First-principles data

Ru<sub>2</sub>NF<sub>2</sub>Cl in Pmmm
functional: PBEsol
volume: 13.4 Å³/atom

GeSb<sub>2</sub>S<sub>4</sub> in I-4m2
functional: rSCAN
formation energy: -0.15 eV/atom

SnO2 in C2/c
functional: PET-OMat-S (machine-learned potential)
volume: 16.7 Å³/atom
experiment: SnO2 (P42/mnm): volume 11.92 Å³/atom (diffraction)

ordered Si<sub>0.5</sub>Ge<sub>0.5</sub> in P3m1, uniaxially strained by +1.5% along [0001], zero transverse strain
functional: PET-OMat-S (machine-learned potential)
remark: without LO-TO splitting
highest zone-center phonon frequency: 462 cm-1
experiment: Si0.5Ge0.5 (diamond-type random alloy, Fd-3m): highest zone-centre phonon 490 cm⁻¹ (film, 300 K, Raman scattering)

MgCdZn<sub>4</sub>O<sub>6</sub> in Cm, -1.6% strain applied along the [010] axis
functional: mBJ
mean electron effective mass: 0.36 m_e

hexagonal diamond silicon in P6<sub>3</sub>/mmc
functional: modified Tersoff (force field)
volume: 20.1 Å³/atom
experiment: Si (Fd-3m): volume 20.02 Å³/atom (diffraction)

Hg<sub>2</sub>Zn<sub>5</sub>S<sub>6</sub>Te in R3m
functional: PBEsol
lattice constant a: 3.948 Å
lattice constant c: 68.62 Å
density: 5.636 g/cm³
mean distance to the nearest neighbour: 2.377 Å

MnFe<sub>2</sub>Ni<sub>3</sub> in C2/m, -3% strain applied along the [100] axis
functional: MACE-MPA-0 (machine-learned potential)
energy relative to the unstrained cell: 6.494 meV/atom
uniaxial stress, positive in tension: -5.885 GPa

CaFeSi<sub>2</sub>O<sub>6</sub> in C2/c, -0.75% strain applied along the [001] axis
functional: r2SCAN
lattice constant a: 9.871 Å
lattice constant b: 9.007 Å
lattice constant c: 5.164 Å
density: 3.692 g/cm³
mean distance to the nearest neighbour: 1.734 Å
shortest distance from Si to its first shell of neighbours: 1.592 Å
experiment: CaFeSi2O6 (C2/c): a = 9.843, b = 9.007, c = 5.24 Å (1.4 K, powder neutron diffraction, on the paper's own axes); unstrained CaFeSi2O6 (hedenbergite (monoclinic pyroxene), C2/c): density 3.55 g/cm³

zinc tin nitride (ZnSnN<sub>2</sub>) in Pca2<sub>1</sub>
functional: LDA
calculated band gap: 0.00 eV

holmium oxytelluride (Ho<sub>2</sub>O<sub>2</sub>Te) in P-3m1
functional: PBEsol
calculated band gap: 0.00 eV

SnGe4Si in P3m1
functional: PBE0
calculated band gap: 0.00 eV

Fe<sub>5</sub>Co<sub>2</sub> in Fmmm, +1.2% (001) biaxial strain
functional: PET-OMat-S (machine-learned potential)
energy relative to the unstrained cell: 3.066 meV/atom
mean in-plane stress, positive in tension: 3.506 GPa

CdZnS2 in P3m1, -1% biaxial strain in the (0001) plane
functional: PBEsol
energy relative to the unstrained cell: 1.813 meV/atom
mean in-plane stress, positive in tension: -1.165 GPa

SrBi<sub>2</sub>Cr<sub>2</sub>O<sub>7</sub> in C2
functional: PBE+U
formation energy: -2.02 eV/atom

GaSiGe2 in P2
functional: LDA
density: 5.918 g/cm³
mean distance to the nearest neighbour: 2.555 Å
lattice constant a: 2.757 Å
lattice constant b: 7.074 Å
lattice constant c: 3.753 Å
β of the conventional cell: 111.3 °

selenium (Se) in C2/m, pressure: 6 GPa
functional: MACE-MPA-0 (machine-learned potential)
remark: doubtful: it relaxed to a cell whose proportions differ from the given one's by over 8%
volume: 21.6 Å³/atom
experiment: Se (P21/c) at ambient pressure: volume 29.25 Å³/atom (150 K, diffraction)

Ga3P2As in P3m1, on the lattice of In3P2As
functional: PBE
remark: doubtful
elastic constant C44: 28.47 GPa
Poisson's ratio (Hill average): -0.022
longitudinal speed of sound in a polycrystal: 4.045 km/s
transverse speed of sound in a polycrystal: 2.891 km/s
elastic Debye temperature: 308.8 K

TaW<sub>3</sub>S<sub>8</sub> in Imm2
functional: rev-vdW-DF2
volume: 18.2 Å³/atom

ordered AlAs<sub>0.5</sub>Sb<sub>0.5</sub> in P-4m2, uniaxially strained by +2% along [110], zero transverse strain
functional: PET-MAD-S 1.6 (machine-learned potential)
lowest optical phonon at the zone centre (negative if imaginary): 84.40 cm⁻¹

EuAl<sub>2</sub>Si<sub>2</sub> in P-3m1, in the unit cell of CaAl<sub>2</sub>Si<sub>2</sub>
functional: PBEsol
remark: doubtful
density of states within about 0.2 eV of the Fermi level: 0.633 states/eV per atom
spin polarisation near the Fermi level: 75.32 %

Na<sub>3</sub>H<sub>6</sub>PO<sub>7</sub> in R3
functional: MACE-MPA-0 (machine-learned potential)
remark: without LO-TO splitting
highest zone-center phonon frequency: 3148 cm-1

MgGeSn<sub>4</sub>O<sub>6</sub> in P4mm
functional: r2SCAN+rVV10
calculated smallest direct gap: 1.092 eV

Sc<sub>2</sub>Al<sub>3</sub>BN<sub>6</sub> in P3m1
functional: r2SCAN
calculated band gap: 2.61 eV